{"formula": "La3InS6", "sg": "Cmc21", "xc": "r2SCAN+rVV10", "nearest neighbours (In–S) [Å]": 2.44, "nearest neighbours (La–S) [Å]": 2.81}
{"formula": "ThZr2F12", "sg": "C2/m", "xc": "r²SCAN", "volume [Å³/atom]": 13.7, "measured": "volume 13.59 Å³/atom (293 K, diffraction)"}
{"formula": "CsEuBrCl2", "sg": "P4/mbm", "xc": "r2SCAN+rVV10", "magnetisation [T]": 0.46}
{"formula": "AuInP2", "sg": "C2/m", "xc": "r²SCAN", "states at the Fermi level [per eV per atom]": 0.20}